| Crystal | Space group | System | Theory | Remark | Result | experimental value |
|---|---|---|---|---|---|---|
| orthorhombic PdInSn2 | Cmce, No. 64 | (301) slab | r²SCAN+rVV10 | - | work function Φ 4.38 eV | - |
| Nb8V | I4/mmm | - | DFT-r2SCAN | - | maximum magnetic moment on an individual atom 1.51 μB; net magnetization 0.00 T; unsigned degree of spin polarisation at EF 0.00 %; energy gain of the FM state over the most stable alternative spin configuration -40 meV per magnetic atom | - |
| ZrRhBi | F-43m | - | DFT-HSE06 | - | computed band gap 1.34 eV | - |
| trigonal Ca6N3IBr2 | P-3m1, No. 164 | - | DFT-r2SCAN | - | shear modulus μ 39 GPa; tensile modulus 96 GPa | - |
| chalcopyrite silver aluminum ditelluride | - | temperature: 300, grain: 20 | DFT-PBEsol | - | lattice thermal conductivity along the most conductive direction at 300 K from the Boltzmann transport equation with PBEsol 2.17 W/mK; orientation-averaged κph at 300 K with all elements monoisotopic, from PBEsol Boltzmann transport 2.14 W/mK; relative contribution of four-phonon processes to the scattering of heat-carrying modes at 300 K, from the Boltzmann transport equation with the PBEsol functional 26.2 %; mean free path at which the normalised cumulative κph reaches 0.5 at 300 K in PBEsol BTE calculations 85.4 nm; a-axis lattice thermal conductivity at 300 K (BTE, PBEsol) 2.17 W/mK; lattice thermal conductivity along the b axis at 300 K from the Boltzmann transport equation with PBEsol 2.17 W/mK | - |
| cryolite-type sodium hexafluoroscandate | - | - | DFT-r2SCAN | - | V/N 12.8 Å³/atom | volume = 13.20 Å³/atom (diffraction) |
| orthorhombic vanadium oxymonochloride | Pmmn, No. 59 | - | r²SCAN+U+rVV10 | - | volumetric mass density 3.46 g/cc; energy above the lowest-energy combination of other phases -27 meV/atom | density = 3.44 g/cm³ (FeOCl type, 293 K, pycnometry) |
| tetragonal Na2InAlTe4 | I-4, No. 82 | - | DFT-r2SCAN | - | volumetric mass density 4.02 g/cc; energy above the lowest-energy combination of other phases -1 meV/atom; crystal binding energy relative to isolated atoms 2.95 eV/atom | - |
| orthorhombic Y2Ge | Pnma, No. 62 | (100) slab | r²SCAN+rVV10 | - | work function Φ 3.09 eV | - |
| orthorhombic SrZn2O3 | Immm, No. 71 | - | DFT-HSE06 | - | V/N 12.4 Å³/atom | - |
| monoclinic Hf2CuGa3 | Cm, No. 8 | (20-1) slab | DFT-r2SCAN | - | surface energy 1.66 J m⁻² | - |
| Cs2Mg3SnP4 | Cm | - | HSEsol | - | computed direct band gap 0.77 eV; computed band gap with SOC 0.76 eV; volumetric mass density 3.55 g/cc; energy above the lowest-energy combination of other phases 13 meV/atom | - |
| monoclinic Hf4C3 | C2/m, No. 12 | - | r²SCAN+rVV10, for the best-conducting or the mean polarisation | above a zero of ε1 at 1.09 eV that is too damped to count | first plasmon energy Ep (best-conducting or mean polarisation) 17.36 eV | - |
| AlGeTe3 | P-31m | - | r²SCAN+D4 | - | total magnetic moment per atom 0.00 Bohr magnetons per atom | - |
| monoclinic Hg3TeS2 | C2, No. 5 | - | r²SCAN+rVV10 | - | volumetric mass density 8.30 g/cc; energy above the lowest-energy combination of other phases 25 meV/atom; crystal binding energy relative to isolated atoms 2.00 eV/atom | - |
| anti-ThCr2Si2-type Gd2BiO2 | - | - | DFT-r2SCAN | - | volumetric mass density 8.85 g/cc; energy above the lowest-energy combination of other phases -93 meV/atom; crystal binding energy relative to isolated atoms 6.07 eV/atom; density of states at the Fermi energy 0.13 per eV per atom | - |
| CuGeAsS | Pca21 | temperature: 300 | Boltzmann equation in r²SCAN | - | mean phonon thermal conductivity at 300 K calculated with the r2SCAN functional 9.15 W/mK; smallest eigenvalue of the κL tensor at 300 K (r2SCAN-BTE) 9.01 W/mK; κph anisotropy ratio (max/min, 300 K, r2SCAN-BTE) 1.03; average phonon broadening relative to mode frequency at 300 K from the BTE with the r2SCAN functional 1.64 %; proportion of κL due to wave-like phonon tunnelling at 300 K (Boltzmann equation, r2SCAN) 1.74 % | - |
| hexagonal Ba3ScTe5 | P6_3/mcm, No. 193 | (21-30) slab | r²SCAN+rVV10 | - | surface energy 0.55 J m⁻² | - |
| monoclinic Al10Si2O19 | Pm, No. 6 | - | DD-RSH-CAM | - | computed DD-RSH-CAM Eg(min. direct) − Eg(fundamental) 0.01 eV | - |
| Mg(OH)F | Pnma | - | AMSET without the carriers' screening of phonons (r²SCAN's bands fitted to HSE06's, with spin-orbit coupling) | - | relative contribution of polar optical phonons to hole scattering in the pure crystal at 900 K 97 %; thermoelectric power factor (PF) anisotropy ratio, best/worst axis, with hole doping optimized for the best axis (AMSET, T = 900 K) 194.9; doping-optimised p-type AMSET power factor along the most favourable axis at 900 K 4.9 μW/(cm K²); AMSET electrical conductivity at 900 K for a hole concentration of 10¹⁹ cm⁻³ 1 S/cm; hole mobility at p = 10¹⁹ cm⁻³ and 900 K (AMSET) 0.0 cm2/V·s | - |
| orthorhombic AgPS | Pnma, No. 62 | gap: HSE06, wavelength: 589, thickness: 500 | r²SCAN with independent particles and HSE06's gap, at long wavelengths | - | independent-particle refractive index in the long-wavelength limit 2.891; long-wavelength birefringence in the independent-particle approximation 0.141 | - |
| trigonal BiGaTeO6 | P312, No. 149 | - | DFT-PBEsol | - | shear modulus μ 64 GPa; tensile modulus 168 GPa | - |
| monoclinic SrCdGa | C2/m, No. 12 | - | DFT-r2SCAN | - | volumetric mass density 5.71 g/cc; energy above the lowest-energy combination of other phases 25 meV/atom; crystal binding energy relative to isolated atoms 2.37 eV/atom; density of states at the Fermi energy 0.44 per eV per atom | - |
| dolomite-type barium titanium borate | - | - | r²SCANh | - | computed direct band gap 3.91 eV; volumetric mass density 4.20 g/cc; energy above the lowest-energy combination of other phases -6 meV/atom | - |
| tetragonal HfTiIr | I4mm, No. 107 | - | DFT-r2SCAN | - | ωp,mid/ωp,max (principal values) 1; solar absorptance αs (flat surface) 42 %; daylight transmittance at a film thickness of 200 nm 0.00 %; plasmonic quality factor −ε1/ε2 at 555 nm 0.00; optical reflectivity at a wavelength of 555 nm 59 %; difference in reflectivity between polarization directions at a wavelength of 555 nm 3 points | - |
| tetragonal CaAg2SnS4 | I-42m, No. 121 | - | G0W0 from r²SCAN, with spin-orbit coupling where it matters, at 300 K | - | p-type DOS effective mass md* at the G₀W₀ level 1.95 m₀ | - |
| Rb2Cd2Si2O7 | C2/c | - | r²SCAN+rVV10 | - | V/N 16.9 Å³/atom | - |
| orthorhombic TlAc3O6 | Cmc2_1, No. 36 | (110) slab | DFT-r2SCAN | - | ionization potential (IP) 4.82 eV | - |
| monoclinic Na5BiO5 | C2/m, No. 12 | (010) slab | DFT-r2SCAN | - | surface energy 0.48 J m⁻² | - |
| Sr5Ge3 | I4/mcm | - | DFT-r2SCAN | - | formation energy -0.67 eV/atom | - |
| tetragonal GaAl4Sb5 | I-4, No. 82 | temperature: 300 | derived from AMSET without the carriers' screening of phonons (r²SCAN's bands fitted to HSE06's, with spin-orbit coupling), and from the phonons' Boltzmann equation (r²SCAN+rVV10) | - | peak p-type ZT at 900 K with the lattice thermal conductivity scaled from 300 K 0.317 | - |
| monoclinic CdGa4O7 | C2/c, No. 15 | - | DFT-r2SCAN | - | lattice thermal conductivity along the most conductive direction at 300 K (BTE, r2SCAN) 7.04 W/mK | - |